[MS2] VNbCP (P-6m2, no. 187), (10-10) biaxial strain, ε = -0.8%: calculated band gap E_g = 0.0 eV
[r²SCAN] lead dibromide (PbBr₂), sheet: calculated band gap E_g = 3.2 eV
[r²SCAN+D3(BJ)] InCuO (Cmme), at 1.5 GPa: calculated band gap E_g = 0.0 eV
[HSE06@PBE] monoclinic Li2ZrO3 (C2/c), -3% biaxial strain in the (001) plane: calculated band gap E_g = 5.8 eV; vs observed: unstrained Li2ZrO3 (C2/c): smallest direct gap 5.5 eV (powder, UV-vis diffuse reflectance)
[r²SCAN+D3(BJ)] K2NaAsCl6 (Fm-3m), at 2 GPa: calculated band gap E_g = 3.4 eV
[GGA-PBE] PdNiGeSi (Pm), +0.8% uniaxial strain along [100]: calculated band gap E_g = 0.0 eV
[r²SCAN] In₂GaP₃ (P3m1, no. 156): calculated band gap E_g = 0.9 eV
[rev-vdW-DF2] HfWCN (P3m1, no. 156): calculated band gap E_g = 0.0 eV